CsSrCl3 (Cmcm), +0.75% biaxial strain in the (100) plane / PBEsol / volume per atom: 33 Å^3/atom
AlGaP$_2$ (P-4m2), under biaxial strain of -1.6% in the (100) plane / PBEsol / volume per atom: 20 Å^3/atom
cubic BaO$_3$Ti, +1% strain applied along the [001] axis / rigid-ion Morse (force field) / volume per atom: 13 Å^3/atom [expt.: unstrained BaO3Ti (Pm-3m): volume = 12.89 Å³/atom (diffraction)]
Ge$_5$HfN$_8$ (Pm) / PBE / volume per atom: 13 Å^3/atom
Co$_3$Fe$_4$MnPt$_2$ (Pm) / PET-OMat-S (machine-learned potential) / volume per atom: 13 Å^3/atom
Ti4Pt3NiSi8 (Pm), -1% uniaxial strain along [001] / PBE / volume per atom: 15 Å^3/atom
AlN$_4$Sc$_3$ (R-3m), -2.4% strain applied along the [0001] axis / PET-MAD-S 1.6+D3(BJ) (machine-learned potential) / volume per atom: 10 Å^3/atom
Al$_2$LaO$_6$Y (I-42m), +0.8% strain applied along the [100] axis / SevenNet-0+D3(BJ) (machine-learned potential) / volume per atom: 11 Å^3/atom
hexagonal Si$_2$W / WC / volume per atom: 13 Å^3/atom [expt.: Si2W (I4/mmm): volume = 13.48 Å³/atom (diffraction)]
3R-GaSe, under biaxial strain of +1.5% in the (0001) plane / PET-OMat-S+D3(BJ) (machine-learned potential) / volume per atom: 25 Å^3/atom [expt.: unstrained GaSe (P63/mmc): volume = 24.13 Å³/atom (diffraction)]
CdN$_2$Si (R3m) / PBE+D3 / volume per atom: 12 Å^3/atom
INa (Fm-3m) / PBEsol / volume per atom: 33 Å^3/atom [expt.: volume = 33.90 Å³/atom (diffraction)]